rutile VO2 in P4_2/mnm by r2SCAN+rVV10 => largest atomic moment 0.88 μB, magnetisation 0.40 T, size of the spin polarisation at Fermi level 100 %, lead of parallel spins over the best other order 76 meV per magnetic atom
KNaB10C2 in P4/nmm by r2SCAN => formation energy -0.20 eV per atom
rock-salt YTe by r2SCAN => density 6.14 g/cm³, cohesive energy 4.71 eV/atom, states at Fermi level 0.573 per eV per atom
PbSnF6 in R-3 by r2SCAN => magnetic moment 0.00 μB per atom
BaHgSn in P63mc by r2SCAN+rVV10 => magnetic moment 0.00 μB per atom
Sr2CuInO3S in P4/nmm by r2SCAN => theoretical band gap 1.19 eV; vs measured: band gap = 2.29 eV (powder, diffuse reflectance)
BaTa2O3(AsO4)2 in R32 by r2SCAN => density 5.86 g/cm³, energy above competing phases -15 meV/atom, cohesive energy 5.89 eV/atom
Pr2O3 in P-4m2 by HSE06 (remark: 4f levels left out) => theoretical least direct gap 2.99 eV
Pb2WO5 in C2/m by r2SCAN => density 7.98 g/cm³, energy above competing phases 5 meV/atom, cohesive energy 5.35 eV/atom
Tl2MoSe4 in I-42m by r2SCAN => magnetic moment 0.00 μB per atom
ScNi2Pd2H4 in C2/m by r2SCAN => formation energy -0.30 eV per atom
IBr in Cmcm by r2SCAN+rVV10 => volume 36.5 Å³ per atom